r²SCAN predicts that ordered MgS₀.₂₅Te₀.₇₅ (space group P3m1, no. 156) has a lowest Γ-point phonon frequency excluding acoustic modes (imaginary reported as negative) of 32.80 cm^-1.
SevenNet-0 (machine-learned potential) predicts that Ti₅NbCN₅ (space group P3m1, no. 156) has a stiffness matrix element C44 of 177.7 GPa, a VRH Poisson's ratio of 0.302, a longitudinal sound velocity vl (polycrystalline) of 8.857 km/s, a transverse acoustic velocity vT in polycrystalline form of 4.719 km/s and a Debye characteristic temperature from elastic data of 730.0 K.
r²SCAN predicts that Ga₃NAs₂ (space group Imm2, no. 44) has a calculated density of 5.641 g/cm³, a ⟨dNN⟩ of 2.134 Å, an a-axis length of 3.736 Å, a lattice constant b of 11.26 Å, a lattice parameter c of 5.220 Å and an average distance from the Ga site to the atoms in its nearest-neighbour shell of 2.039 Å.
vdW-DF3-opt2 gives VCr (space group Pm-3m, no. 221) a volume of 12.1 Å^3/atom.
PET-OMat-S (machine-learned potential) gives Ta₃HfV₂C₆ (space group P4mm, no. 99) (remark: without LO-TO splitting) a top zone-centre optical mode of 721 cm^-1.
LDA gives Al₃P₂As (space group I-4m2, no. 119) (under 3 GPa pressure) a calculated minimum direct band gap of 1.724 eV.
GGA-PBEsol gives Pb₃CdS₄ (space group R-3m, no. 166) a Debye characteristic temperature from elastic data of 218.2 K.
r²SCAN gives Ga₃AlP₂As₂ (space group R3m, no. 160) ((11-20)-plane biaxial strain: +3%, cell clamped out of plane) a ⟨dNN⟩ of 2.438 Å, a shortest Al–X distance (X in the first shell) of 2.427 Å and a maximum first-shell Al–neighbour separation r_max of 2.482 Å.
PET-OMat-S (machine-learned potential) predicts that Pd2CuIn (space group I4/mmm) has a formation energy from the elements of -0.41 eV per atom.
LDA predicts that W3MoC4 (space group Pmm2) (remark: doubtful: it includes the strain energy of another functional's geometry) has a formation energy from the elements of -0.25 eV per atom.
r2SCAN-L predicts that AgAu (space group P4/nmm, no. 129) (using the AgIn cell parameters) (remark: doubtful) has a mean magnitude of the group velocity on the Fermi surface of 10.85 10⁵ m/s.
GGA-PBEsol gives BaY₂O₄ (space group Fd-3m, no. 227) ((110)-plane biaxial strain: +0.75%) (remark: without LO-TO splitting) a top zone-centre optical mode of 551 cm^-1.
MACE-MPA-0 (machine-learned potential) predicts that CdAu₂Al (space group P4/mmm, no. 123) (remark: doubtful: it relaxed to a cell whose proportions differ from the given one's by over 8%) has a volume of 18.1 Å^3/atom.
HSE06+D3(BJ) predicts that Zr₃S₂Se₄ (space group P-3m1, no. 164) (using the Pt₃S₂Se₄ cell parameters) (remark: doubtful: it relaxed to a cell whose proportions differ from the given one's by over 8%) has a lowest Γ-point phonon frequency excluding acoustic modes (imaginary reported as negative) of 71.87 cm^-1.
GGA-PBEsol gives Rb2CaThO4 (space group P2/m) an electron effective mass m* of 0.62 m_e.
Measurements on unstrained LaAlO3 (R-3c) find a volume of 11.05 Å³/atom (diffraction). GGA-PBEsol gives rhombohedral perovskite LaAlO₃ (uniaxial strain ε = -1% along [11-20]) a volume of 10.7 Å^3/atom.